Simulation summary

According to r²SCAN, Co3Pb5Ge in C2/m has a magnetic moment per atom of 0.2 μB per atom.
According to r²SCAN, the (210) facet of Li2PtGa in F-43m has a γ_surf of 1.1 J/m^2.
According to HSE, silver indium tungstate in P2/c has a theoretical band-gap energy of 3.4 eV. As measured, AgInW2O8 (P2/c) has a band gap of 3.12 eV (nanostructure, UV-vis diffuse reflectance).
According to r²SCAN, Sr2PdZn in Amm2 has a shear elastic modulus of 17 GPa and a tensile modulus of 42 GPa.
At the HSE06 with spin-orbit coupling where it matters, at 300 K level, TlPaO3 in Pm-3m shows a conduction-band DOS effective mass from HSE06 of 2.82 m₀.
At the the study of a defect (r2SCAN+rVV10, against HSE06's band edges) level, interstitial Ni in SbAs3Te6 in P21/m shows a defect formation energy at mid-gap under the most favorable growth conditions of 0.96 eV and a midgap interstitial formation energy E_form relative to the elemental phase of 0.10 eV.
At the r²SCAN level, GdIr3B2 in P6/mmm shows an energy above the convex hull of competing phases of 9 meV atom⁻¹.
According to HSE, β-gallium oxyhydroxide in Pmn2_1 has a theoretical Eg^dir of 5.30 eV and a theoretical electronic band gap Eg with SOC included of 5.30 eV. When GaO(OH) (Pnma) is measured, the band gap is 4.9 eV (nanostructure, UV-vis absorption).
At the r2SCAN+rVV10 level, the (100) facet of Ti3Ge in I-4 shows a workfunction of 3.9 eV.
According to r²SCAN, the (201) facet of Ta3Si2 in P4/mbm has a γ_surf of 2.2 J/m^2.
At the r2SCAN+rVV10 level, the (100) surface of Na3SbTe3 in P213 (another cut) shows a γ_surf of 0.4 J/m^2.
At the r²SCAN level, YHf4N6 in Cmcm shows a shear elastic modulus of 141 GPa and a tensile modulus of 350 GPa.
According to r2SCAN+rVV10, HgIn3 in P6_3/mmc has a V/N of 25 Å³/atom.
At the a fit to the RPA's screening (on r2SCAN's bands) level, wurtzite cadmium telluride shows an inverse screening radius of 1.13 Å⁻¹.
According to r²SCAN, the (10-10) facet of Hf2GaC in P6_3/mmc has a workfunction of 3.8 eV.
At the r²SCAN level, TiV2C2 in R-3m shows a B0 of 237 GPa.
According to r²SCAN, the (110) facet of Hf8C3N5 in I4/mmm (remark: on the Hf4CN3 side of (110), next to C and Hf) has a r2SCAN E_act for surface dissociation of H2 (gas-phase initial state) of 0.292 eV, a r²SCAN barrier height ΔE‡ for dissociating adsorbed H2 of 0.44 eV, an ETS for H2 dissociation in r2SCAN of 0.29 eV and an EFS(H2 dissociation, adjacent fragments, r²SCAN) of -0.09 eV.
According to r²SCAN, MgAg6Zn6 in R-3 has a formation energy per atom of 0.0 eV/atom.
At the r²SCAN level, Ag2VO2(AsO4) in P-1 shows a magnetic moment per atom of 0.0 μB per atom.
At the HSE level, Pm2MgSe4 in Fd-3m (remark: 4f levels left out) shows a theoretical band-gap energy of 1.9 eV.
According to HSEsol, Bi7Al16TaSe32 in I4 (remark: the magnetic order is undecided) has a maximum atomic magnetic moment μ_max of 1.12 μB and a μ_0M_s of 0.02 T.
According to r²SCAN, the (110) facet of MgGa2SnN4 in Pmn2_1 has an ionization potential of 5.4 eV.
According to r²SCAN, the (01-15) facet of Nb4Re in R-3m has a γ_surf of 2.6 J/m^2.
According to r²SCAN, Ca24Ru5VO36 in P-3 has a V/N of 13 Å³/atom.
At the r²SCAN level, niobium digermanide in P6_222 shows a shear elastic modulus of 117 GPa and a tensile modulus of 280 GPa.
According to GGA-PBEsol, Zr6Cr7 in R-3m has a B0 of 161 GPa.
At the r²SCAN level, the (13-2) facet of Mn2Fe3Al4 in C2/m shows a workfunction of 4.6 eV.
According to r²SCAN, the (112) facet of Y2Ru2Ga in Immm has a γ_surf of 1.4 J/m^2.
According to HSE, Tl2BeGeTe4 in I-42m has a theoretical band-gap energy of 0.8 eV.
At the r2SCAN+D4 level, GeAs4Te7 in P-3m1 shows a mass density of 6.26 g/cm³ and an energy above the convex hull of competing phases of 27 meV atom⁻¹.
According to r2SCAN+rVV10, Zn2GeSiP4 in I-4 has a formation energy per atom of -0.3 eV/atom.
According to HSE, Cu8Ti15TaO40 in P1 (remark: the magnetic order is undecided) has a maximum atomic magnetic moment μ_max of 0.77 μB, a μ_0M_s of 0.09 T and an energy of the lowest non-ferromagnetic order relative to the ferromagnetic state of -2 meV per magnetic atom.